tetragonal GaNi2Si [P4/mmm, tetragonal], Pd_Ni, 1 in 16; DFT-LDA (remark: doubtful: it includes the strain energy of another functional's geometry); substitutional energy 0.28 eV
cubic Rh7Ta [Fm-3m, cubic], Fe_Rh (next to 12 Rh), 1 in 28; r2SCAN+rVV10 (remark: doubtful: it includes the strain energy of another functional's geometry); substitutional energy -0.23 eV
Cs2SrZn2Se4 [C2/m]; PET-OMAD-S (machine-learned potential); enthalpy of formation -1.20 eV per atom
Ba3Pd2Ag7 [R-3m]; r2SCAN+D3(BJ)-ATM; D(E) averaged from about 0.4 eV below to about 0.4 eV above E_F 0.440 states/eV per atom
Bi2F12Zn, O_F (site 2 of 6) in a sheet, 2.78% O; r2SCAN meta-GGA; ionization potential 10.25 eV
orthorhombic MoP2 (molybdenum diphosphide) [Cmc21, orthorhombic], Sb_P (4-fold site), 1 in 24; r2SCAN+D3(BJ)+SOC; D(E) averaged from about 0.4 eV below to about 0.4 eV above E_F 0.170 states/eV per atom
Ti3AuH3 [Pm-3n]; DFT (PBEsol); D(E) averaged from about 0.4 eV below to about 0.4 eV above E_F 0.551 states/eV per atom
triclinic FeHO2 [P1, triclinic], Co_Fe (site 2 of 2), 1 in 16; r2SCAN+rVV10; calculated width of the largest electronic gap close to E_F 0.862 eV; calculated highest occupied to lowest unoccupied eigenvalue gap 0.862 eV
Fe2Pd6Ag [C2/m], (100) surface, 8.1 Å film; DFT-LDA; D(E) averaged from about 0.2 eV below to about 0.2 eV above E_F 0.695 states/eV per atom; DOS spin polarization near E_F -45.35 %; highest spin magnetic moment among all atomic sites 3.223 μ_B
triclinic B2BaSe6Si [P1, triclinic]; HSE06 hybrid DFT; calculated width of the largest electronic gap close to E_F 3.149 eV; calculated highest occupied to lowest unoccupied eigenvalue gap 3.149 eV
AlCTi2 MAX phase [P63/mmc, hexagonal], Ir_Al, 12.5% Ir; PBEsol+DMFT; max. long-lived d moment (PM state) 0.091 μ_B; largest instantaneous d-electron local moment 1.557 μ_B
tetragonal NpAs2 (neptunium diarsenide) [P4/nmm, tetragonal]; DFT (PBEsol); volume per atom 20.1 Å³ per atom; vs observed: volume = 20.95 Å³/atom (diffraction)
monoclinic Ge3Si4Sn [C2, monoclinic], C_Sn, 1 in 6; DFT-LDA; substitutional energy 0.68 eV
cubic GaRh7 [Fm-3m, cubic], In_Ga, 1 in 4; SOGGA11; substitutional energy 0.71 eV
orthorhombic AlNi4Y [Cmmm, orthorhombic], V_Y^0, 36-atom cell, from the pure elements; PET-OMAD-S (machine-learned potential); ΔE_f 4.38 eV
rhombohedral Ag3IrSc4 [R-3m, rhombohedral], V_Ag^0 (next to 3 Ag, 3 Ir and 8 Sc), 32-atom cell, from the pure elements; PET-OMat-S (machine-learned potential); ΔE_f 0.85 eV